TiSnS<sub>2</sub>Se<sub>2</sub>, 2D sheet by GGA-PBEsol => density of states within about 0.2 eV of the Fermi level 0.203 states/eV per atom
TiTaRu<sub>2</sub> [P4/mmm, #123], strained +3% in shear between [100] and [001] by GGA-PBEsol => density of states within about 0.2 eV of the Fermi level 0.774 states/eV per atom, mean Fermi velocity 3.268 10⁵ m/s, energy relative to the unstrained cell 3.933 meV/atom, shear stress 2.852 GPa
HfZrMn<sub>4</sub> [P6<sub>3</sub>mc, #186], FM by DFT-LDA => density of states within about 0.4 eV of the Fermi level 1.348 states/eV per atom, largest spin moment on one atom 0.000 μB
MnP4 [I4/mmm], started as Immm by r²SCAN (remark: not the ground state; doubtful: it includes the strain energy of another functional's geometry) => energy relative to the I4/mmm structure 1.86 meV/atom
ZrSn4S10 [P-3m1] by vdW-DF => energy of formation -0.77 eV/atom
Sn2CdSeTe2 [P3m1] by GGA-PBE => shear modulus (Hill average) 16.29 GPa, Young's modulus (Hill average) 43.32 GPa, elastic constant C11 69.03 GPa, elastic constant C12 32.10 GPa, elastic constant C13 32.84 GPa, elastic constant C33 52.07 GPa
RuMo<sub>2</sub>Al [Fm-3m, #225], constrained to the RuCo<sub>2</sub>Al lattice by r²SCAN => computed band gap 0.00 eV
Ga<sub>3</sub>AlSb<sub>4</sub> [P-4m2, #115] by PET-MAD-S 1.6 (machine-learned potential) => energy of formation -0.24 eV/atom
TiMn2 [P63/mmc], -3% uniaxial strain along [1-100] by GGA-PBEsol => density of states within about 0.4 eV of the Fermi level 1.260 states/eV per atom, energy relative to the unstrained cell 5.812 meV/atom, uniaxial stress, positive in tension -5.245 GPa
Cu15Al4 [P4/mmm] by r²SCAN => density of states within about 0.4 eV of the Fermi level 0.288 states/eV per atom
Pt3Au [Cmmm] by r²SCAN (remark: doubtful: it includes the strain energy of another functional's geometry) => energy of formation 0.06 eV/atom
MoW [Cmmm, #65] by GGA-PBE => lowest optical phonon at the zone centre (negative if imaginary) 138.3 cm⁻¹
MgCd<sub>3</sub>Zn<sub>2</sub>S<sub>6</sub> [P3m1, #156], +2% equibiaxial strain in (0001), other strain components zero by GGA-PBE => mean distance to the nearest neighbour 2.465 Å, shortest distance from Zn to its first shell of neighbours 2.368 Å, longest distance from Zn to its first shell of neighbours 2.482 Å
BiOI [Pnma, #62] by CHGNet 0.3.0+D3(BJ) (machine-learned potential) => volume 24.5 Å³/atom; vs experiment: BiOI (P4/nmm): volume 24.16 Å³/atom (diffraction)
WMoTe<sub>4</sub> [P-6m2, #187] by GW (G₀W₀@PBE) => computed smallest direct gap 1.198 eV
Li<sub>2</sub>CuW<sub>2</sub>O<sub>8</sub> [P-1, #2], +1.5% [100] uniaxial strain by revPBE => largest spin moment on one atom 0.565 μB; vs experiment: Li2CuW2O8 (P-1): ordered moment 0.65 μB (for Cu, at 1.5 K, by neutron diffraction, on a polycrystal)
tetragonal PbTiO<sub>3</sub>, under biaxial strain of -2.4% in the (110) plane by GGA-PBE => lattice constant a 3.813 Å, lattice constant c 4.637 Å, density 7.470 g/cm³, mean distance to the nearest neighbour 1.988 Å, shortest distance from Ti to its first shell of neighbours 1.753 Å, longest distance from Ti to its first shell of neighbours 1.753 Å; vs experiment: unstrained PbTiO3 (macedonite, tetragonal, P4mm): a = 3.889 Å; unstrained PbTiO3 (tetragonal, P4mm): density 7.94 g/cm³ (calculated from crystal structure)
CuGaTe<sub>2</sub> [R3m, #160] by GGA-PBEsol => longitudinal speed of sound in a polycrystal 3.676 km/s, transverse speed of sound in a polycrystal 1.821 km/s, elastic Debye temperature 203.1 K; vs experiment: CuGaTe2 (I-42d): longitudinal speed of sound 3.817 km/s, transverse speed of sound 2.115 km/s (polycrystal, ultrasonic pulse-echo), Debye temperature 226.2 K (extrapolated to 0 K)
GeSiCSn [P3m1, #156], +1.2% [0001] uniaxial strain by r²SCAN => density of states within about 0.2 eV of the Fermi level 0.043 states/eV per atom
TaCo15Al4 [P4/mmm] by GGA-PBE => energy of formation -0.20 eV/atom
GaAlN<sub>2</sub> [P3m1, #156] by GGA-PBEsol => volume 10.9 Å³/atom
TiCr<sub>3</sub>Al<sub>2</sub>C<sub>2</sub> [P3m1, #156], +3% [11-20] uniaxial strain by LAK => computed band gap 0.00 eV
Ta<sub>2</sub>Br [C2/m, #12] by GGA-PBEsol => density of states within about 0.2 eV of the Fermi level 0.695 states/eV per atom, mean Fermi velocity 4.046 10⁵ m/s, shear modulus (Hill average) 59.41 GPa, Young's modulus (Hill average) 153.5 GPa, Poisson's ratio (Hill average) 0.291, longitudinal speed of sound in a polycrystal 3.915 km/s
GeSiO4 [P-3m1] by HSE => computed smallest direct gap 5.635 eV
AlSb, -2% [111] uniaxial strain by GGA-PBE => computed smallest direct gap 1.201 eV; vs experiment: unstrained AlSb (zincblende, F-43m): smallest direct gap 2.3 eV (295 K, critical point E0, electroreflectance)
Ba<sub>2</sub>SrWO<sub>6</sub> [R-3, #148], -0.5% [0001] uniaxial strain by HSE => computed band gap 4.46 eV
In3GaTeSe3 [Cm], +1% uniaxial strain along [001] by DFT-LDA => energy relative to the unstrained cell 0.516 meV/atom, uniaxial stress, positive in tension 0.571 GPa
B4 MgSe, +4.5% equibiaxial strain in (11-20), other strain components zero by MACE-MPA-0 (machine-learned potential) => energy relative to the unstrained cell 33.91 meV/atom, mean in-plane stress, positive in tension 4.064 GPa
MgZnIn<sub>4</sub>O<sub>8</sub> [F-43m, #216], under biaxial strain of -1% in the (001) plane by GGA-PBE => energy relative to the unstrained cell 1.725 meV/atom, mean in-plane stress, positive in tension -1.906 GPa
TiMoTe<sub>4</sub> [P2<sub>1</sub>/m, #11], under biaxial strain of +1.5% in the (001) plane by PBE+D3(BJ) => density of states within about 0.4 eV of the Fermi level 0.461 states/eV per atom, energy relative to the unstrained cell 3.789 meV/atom, mean in-plane stress, positive in tension 1.757 GPa
CdHgZn<sub>2</sub>S<sub>4</sub> [P3m1, #156] by r²SCAN => volume 22.5 Å³/atom
Sn<sub>2</sub>Ge<sub>2</sub>S<sub>3</sub>Se<sub>3</sub> [C2/m, #12] by rev-vdW-DF2 => mean distance from the Sn site to its 6 nearest neighbours 2.740 Å